Simulation summary

Task: estimate the r²SCAN+U result for LiNiO₂ (C2/m).
Answer: calculated band gap Eg 0.00 eV
Experimentally, LiNiO2 (R-3m) has a band gap of 0.4 eV (powder).

Q: What does DFT (PBEsol) give for MgScNb3VN6 (P6322)?
A: The largest local moment is 0.91 Bohr magnetons, the magnetic polarization J is 0.10 T, the abs((N_↑ − N_↓)/(N_↑ + N_↓)) at EF is 92 % and the energy of the lowest non-ferromagnetic order relative to the ferromagnetic state is 16 meV per magnetic atom.